Crystal & Symmetry & Case & Theory & Remark & Result & expt. \\
\hline
BiLiS$_{2}$ & R$\bar{3}$m, #166 & - & TASK & - & computed direct band gap 2.424 eV & - \\
Mg$_{4}$Au & I4/mmm, #139 & - & HSE & - & mean atomic volume 20.5 Å³/atom & - \\
In$_{2}$CaCl$_{4}$ & C2/m, #12 & - & HSE & doubtful & m$_{e}$* 0.66 mₑ & - \\
hafnon (HfSiO$_{4}$) & - & (110) in-plane biaxial strain of -1% & GGA-PBEsol & - & mean atomic volume 10.7 Å³/atom & unstrained HfSiO4 (I41/amd): volume 10.73 Å³/atom (diffraction) \\
ZrCu2Ni2Ga & Imm2 & +0.5% biaxial strain in the (001) plane & PET-OMat-S (machine-learned potential) & - & mean atomic volume 13.6 Å³/atom & - \\
AlGa$_{4}$In$_{2}$N$_{7}$ & Imm2, #44 & - & GGA-PBEsol & - & longitudinal wave velocity of the polycrystalline aggregate 6.845 km s⁻¹; polycrystalline transverse sound velocity 3.735 km s⁻¹; Debye temperature (elastic) 537.1 K & - \\
LuLiS$_{2}$ & I4$_{1}$/amd, #141 & - & r²SCAN & - & mean atomic volume 19.4 Å³/atom & - \\
AlPSe4 & I-4 & - & GGA-PBEsol & - & elastic stiffness constant C$_{33}$ 35.17 GPa; elastic stiffness constant C$_{44}$ 23.49 GPa; Poisson's ratio ν$_{H}$ in the Hill approximation 0.234; longitudinal wave velocity of the polycrystalline aggregate 3.133 km s⁻¹; polycrystalline transverse sound velocity 1.847 km s⁻¹; Debye temperature (elastic) 207.2 K & - \\
Fe$_{3}$V & Pm$\bar{3}$m, #221 & uniaxial [111] strain of -0.5% & GGA-PBEsol & doubtful; without LO-TO splitting & highest-frequency Γ mode without LO–TO splitting 333 cm^-1 & - \\
ZnAg$_{2}$SiSe$_{4}$ & I$\bar{4}$, #82 & - & HISS+SOC & - & computed E$_{gap}$ 2.36 eV & - \\
In$_{2}$S$_{3}$ & C2/m, #12 & (001) in-plane biaxial strain of +3% & r²SCAN & without LO-TO splitting & highest-frequency Γ mode without LO–TO splitting 303 cm^-1 & unstrained In2S3 (tetragonal defect spinel, I41/amd): highest zone-centre phonon 367 cm⁻¹ (Raman scattering) \\
CdSiBr$_{6}$ & R$\bar{3}$, #148 & - & GGA-PBEsol & - & mean atomic volume 26.4 Å³/atom & - \\